Calculated properties

crystal; space group; case; theory; remark; result; measured
triclinic Hf5U2Th2P10(0 1 0); P-1; -; DFT (r2SCAN); -; vacuum work function 4.03 eV; -
monoclinic Mo4TiHf12Sc7N24; C2; -; DFT (r2SCAN); -; atomic volume 11.2 Å3/atom; -
tetragonal IrScLaSrSiO3; P4/nmm; -; DFT (r2SCAN); -; "crystallographic density Dx 7.00 g cm⁻³; energy relative to competing phases 8 meV/atom; cohesive energy of the solid 6.48 eV atom⁻¹; N(EF) 0.23 per eV per atom"; -
triclinic Ti7LaBaRb31O32; P1; -; r2SCANh; -; "crystallographic density Dx 4.01 g cm⁻³; energy relative to competing phases 13 meV/atom"; -
orthorhombic Sn3Cu2Mn2(1 0 1); Pnma; -; DFT (r2SCAN); -; vacuum work function 4.54 eV; -
Bi2Re3O12; P-3m1; -; DFT (r2SCAN); -; "shear modulus G 38 GPa; Young's modulus 98 GPa"; -
tetragonal Zn3Zr2; I4/mmm; -; DFT (r2SCAN); -; "crystallographic density Dx 7.23 g cm⁻³; energy relative to competing phases 97 meV/atom; cohesive energy of the solid 3.42 eV atom⁻¹; N(EF) 0.64 per eV per atom"; -
Ni2SnSb; Pmma; (011) surface; DFT (r2SCAN); -; r2SCAN molecular adsorption energy of H2 -0.14 eV; -
trigonal Li5Cs2Sb2; P-3m1; -; r2SCAN+rVV10; with most of the surface rearranged; "weighted surface energy of the Wulff shape 0.23 J/m2; Wulff area fraction of the main facet family 40 %; equilibrium crystal shape (ECS) flatness 1.44; elongation of the equilibrium morphology 1; Wadell sphericity of the Wulff polyhedron 0.86; ΔEf (5 nm particle) -0.519 eV atom⁻¹"; -
trigonal B17PN18; P3m1; -; HSE06+D3; -; "crystallographic density Dx 2.15 g cm⁻³; energy relative to competing phases 73 meV/atom"; -
hexagonal NaF; P63/mmc; -; r2SCAN+rVV10; -; atomic volume 12.0 Å3/atom; NaF (Fm-3m): volume 12.49 Å³/atom (341 K, diffraction)
orthorhombic Ga2Zr; Cmmm; -; DFT (r2SCAN); -; magnetic moment per atom 0.00 μB per atom; -